Sr$_{2}$NiIn$_{2}$O$_{6}$ (Cmce, #64)
functional: PBE+U
net spin moment: 0.1 Bohr magnetons per atom

cesium tin(IV) iodide (Cs$_{2}$SnI$_{6}$) (Fm$\bar{3}$m, #225)
functional: PBEsol
mean atomic volume: 43 A^3/atom
experimental value: volume 43.67 Å³/atom (293 K, diffraction)

LiMnSeTe (Cm, #8), +3% uniaxial strain along [100], other dimensions held
functional: PBEsol
remark: doubtful
energy difference ΔE with respect to the unstrained lattice: 4.116 meV per atom

AuYSe$_{2}$ (P3m1, #156)
functional: SevenNet-0 (machine-learned potential)
remark: doubtful: it relaxed to a cell whose proportions differ from the given one's by over 8%; without LO-TO splitting
highest optical phonon frequency at Γ: 219 1/cm

TiSi (Cmmm), -0.5% biaxial strain in the (010) plane
functional: MACE-MPA-0 (machine-learned potential)
energy difference ΔE with respect to the unstrained lattice: 0.404 meV per atom
half-trace of the in-plane stress tensor (compression negative): -0.940 GPa

In4GaP5 (I-4m2)
functional: PBE
θ$_{D}$ from the mean sound velocity: 310.0 K
m$_{h}$* (harmonic average over directions): 0.114 m0

HfSnSi$_{2}$O$_{8}$ (I$\bar{4}$m2, #119), -1% biaxial strain in the (001) plane
functional: PBEsol
lattice constant a: 6.476 Å
lattice constant c: 6.054 Å
density: 6.297 g cm⁻³
average nearest-neighbour interatomic distance: 1.707 Å
minimum first-shell distance around Hf: 2.069 Å
longest Hf bond length in the first coordination shell: 2.252 Å

HfCl4 (P2/c)
functional: rVV10
mean atomic volume: 27 A^3/atom
experimental value: volume 27.35 Å³/atom (diffraction)

W$_{2}$MoO$_{9}$ (Cmmm, #65)
functional: vdW-DF-cx
remark: doubtful: the gap is so narrow that the bands may be crossed or inverted
theoretical energy gap: 0.1 eV

WMoS$_{3}$Se (P3m1, #156), -2.25% biaxial strain in the (0001) plane, other dimensions held
functional: PBE+D3(BJ)
energy difference ΔE with respect to the unstrained lattice: 17.37 meV per atom
half-trace of the in-plane stress tensor (compression negative): -6.953 GPa

AlBNAs (P$\bar{6}$m2, #187), on the lattice of GaBNAs
functional: PBE+D3(BJ)
average nearest-neighbour interatomic distance: 1.902 Å
average distance from the Al site to its 3 nearest neighbors: 1.902 Å

C15 CaPd$_{2}$ (Fd$\bar{3}$m, #227), at 1.5 GPa
functional: PBE
mean atomic volume: 19 A^3/atom

PbAs$_{2}$CSe$_{5}$ (P3m1, #156)
functional: rev-vdW-DF2
remark: doubtful: the gap is so narrow that the bands may be crossed or inverted
theoretical lowest direct bandgap: 0.142 eV

Hf$_{2}$TiSe$_{4}$Te$_{2}$ (P3m1, #156), +2.4% biaxial strain in the (0001) plane
functional: rev-vdW-DF2
remark: doubtful
average DOS within approximately ±0.2 eV of the Fermi level: 0.169 states/eV per atom

Zr$_{3}$W$_{3}$Zn$_{4}$ (Amm2, #38)
functional: PBE
density: 10.51 g cm⁻³
average nearest-neighbour interatomic distance: 2.539 Å
lattice constant a: 3.562 Å
lattice parameter b: 9.809 Å
lattice constant c: 9.834 Å
average distance from the Zr site to its 6 nearest neighbors: 2.747 Å

SrCr$_{2}$As$_{2}$ (I4/mmm, #139), +3.6% uniaxial strain along [001], other dimensions held
functional: BLYP
net spin moment: 0.0 Bohr magnetons per atom

high quartz (silica), at 6 GPa
functional: PBE+D3
mean atomic volume: 13 A^3/atom
experimental value: SiO2 (P6222) at ambient pressure: volume 13.23 Å³/atom (diffraction)

silver bismuth sulfide (AgBiS$_{2}$) (R$\bar{3}$m, #166)
functional: SevenNet-0 (machine-learned potential)
mean atomic volume: 23 A^3/atom
experimental value: AgBiS2 (P-3m1): volume 22.79 Å³/atom (diffraction)

half-Heusler ScNiBi
functional: r²SCAN
enthalpy of formation: -0.7 eV atom⁻¹

1T-chromium disulfide
functional: HSEsol
highest spin moment of any atom: 2.689 μB

Ti$_{2}$TaVSi$_{4}$ (Pmmm, #47), +1.5% uniaxial strain along [010]
functional: r²SCAN
longest Ta bond length in the first coordination shell: 2.930 Å
average strain perpendicular to the loading direction: -0.300 %

half-Heusler TaFeSb (F-43m)
functional: HSE06
remark: doubtful: the differences between the cells may be largely numerical noise or rounding
theoretical energy gap: 1.6 eV
experimental value: band gap 0.53 eV (room-temperature FTIR reflectance)

Sr2MnVO6 (P4/mmm)
functional: PET-OMat-S (machine-learned potential)
lowest q = 0 optical phonon frequency ν$_{opt}$ (minus sign if imaginary): -159.2 1/cm

Al2NP (R3m), +2.4% biaxial strain in the (0001) plane, other dimensions held
functional: PBEsol
remark: without LO-TO splitting
highest optical phonon frequency at Γ: 623 1/cm

PbGa (Pm$\bar{3}$m, #221)
functional: PBE
mean atomic volume: 26 A^3/atom

GaAl$_{2}$As$_{3}$ (I$\bar{4}$m2, #119), +1% uniaxial strain along [001]
functional: PBEsol
mean atomic volume: 23 A^3/atom

ZnSnO$_{2}$ (P4mm, #99)
functional: r²SCAN
theoretical energy gap: 1.8 eV

HfZrSiTa (Pm, #6)
functional: r²SCAN
mean atomic volume: 19 A^3/atom

Co2Pt2SiGe (Pm)
functional: BLYP
average DOS within approximately ±0.4 eV of the Fermi level: 0.674 states/eV per atom
degree of spin polarisation around E$_{F}$: -32.14 %
highest spin moment of any atom: 0.819 μB

Na2Te (Fm-3m), +2.4% uniaxial strain along [111]
functional: PBE+D3(BJ)
mean atomic volume: 31 A^3/atom
experimental value: unstrained Na2Te (Fm-3m): volume 32.42 Å³/atom (diffraction)

In$_{2}$GaAlO$_{6}$ (R3, #146), +1.5% uniaxial strain along [0001]
functional: PBE
average strain perpendicular to the loading direction: -0.336 %

YPb$_{2}$TaO$_{6}$ (Pmm2, #25)
functional: r²SCAN
enthalpy of formation: -2.6 eV atom⁻¹